Simulation summary

[GGA-PBEsol] potassium copper oxide (KCu4O3) in P4/mmm, #123: atomic volume = 13.3 Å3/atom
[SevenNet-l3i5 (machine-learned potential)] cadmium telluride (CdTe): atomic volume = 36.4 Å3/atom [experiment: volume = 34.01 Å³/atom (diffraction)]
[SevenNet-l3i5 (machine-learned potential)] Ti-Zr-Al compound TiZr2Al in R-3m, #166: atomic volume = 19.9 Å3/atom
[GGA-PBEsol] W-Mo compound WMo in Cmmm, #65: atomic volume = 15.5 Å3/atom
[GGA-PBEsol] Pb2BaAs2O8 in P1, #1, biaxially strained by +1% in the (010) plane: atomic volume = 15.4 Å3/atom
[PET-OMAD-S (machine-learned potential)] AgW2O6 in Fm-3m: atomic volume = 12.7 Å3/atom
[GGA-PBEsol] hafnium niobium titanium carbide (Hf2NbTi2C5) in Imm2, #44, biaxially strained by +2% in the (001) plane: atomic volume = 11.4 Å3/atom
[PET-MAD-S 1.6 (machine-learned potential)] tungsten vanadium carbide (WVC2) in Pmm2, #25, biaxially strained by -0.75% in the (100) plane: atomic volume = 9.7 Å3/atom